Calculated properties

optB88-vdW predicts that Hf2ZrGa3 (Cmmm) has a D(E) averaged from about 0.2 eV below to about 0.2 eV above EF of 0.667 states/eV per atom.
DFT-LDA predicts that Hf5Sc3In (Fmm2) (remark: doubtful: it includes the strain energy of another functional's geometry) has a ΔH_mix relative to Sc8In (I4/mmm) and Hf8In (I4/mmm) of 27.10 meV/atom.
DFT (PBEsol) predicts that Ag2CdSiTe4 (I-42m) has a shear modulus (VRH average) of 15.16 GPa, an E_VRH of 41.17 GPa, a second-order elastic constant C11 of 61.39 GPa, a second-order elastic constant C12 of 41.79 GPa and a second-order elastic constant C13 of 42.33 GPa.
hybrid DFT (HSE06) predicts that GaSiCN (P3m1) (remark: doubtful: it includes the strain energy of another functional's geometry) has a heat of formation of -0.49 eV atom⁻¹.
DFT (PBEsol) predicts that CuAlTe2 (P-4m2) (remark: without LO-TO splitting) has an ω_max(Γ) of 344 cm-1.
DFT (r2SCAN) gives Ca6SeSTe4 (C2/m) (on the lattice of Sr6SeSTe4) a min. optical phonon freq. at Γ (imag. as negative) of 52.69 cm-1, a one-third of the trace of the high-frequency dielectric tensor of 5.285 and a n_avg (long-wavelength limit, mean over directions) of 2.299.
MS1 predicts that delafossite LaCuO2 (R-3m) has a V/N of 18.2 A^3/atom. When it is measured, the volume is 18.10 Å³/atom (diffraction).
hybrid DFT (HSE06) gives Ca3Hg2Ga (P4/mmm) (remark: without LO-TO splitting) an ω_max(Γ) of 180 cm-1.
DFT (PBEsol) gives W2Pt (I4/mcm) (at the lattice parameters of W2Co) a D(E) averaged from about 0.2 eV below to about 0.2 eV above EF of 0.598 states/eV per atom.
PET-OMat-S+D3(BJ) (machine-learned potential) gives MgCd2HgSe4 (Amm2) (remark: without LO-TO splitting) an ω_max(Γ) of 281 cm-1.
DFT (PBEsol) predicts that BaCuGe3 (I4mm) has a D(E) averaged from about 0.2 eV below to about 0.2 eV above EF of 0.210 states/eV per atom.
DFT (PBEsol) gives Ta2NbAsP2 (Cc) a shear modulus (VRH average) of 115.8 GPa, an E_VRH of 292.1 GPa, a highest phonon frequency at q = 0 for the cell used in the calculation of 409.1 cm-1, a ΔH_mix relative to Nb3AsP2 (Fdd2) and Ta3AsP2 (Fdd2) of -1.346 meV/atom, a νH of 0.261 and a longitudinal wave speed cL in a polycrystal of 5.917 km s⁻¹.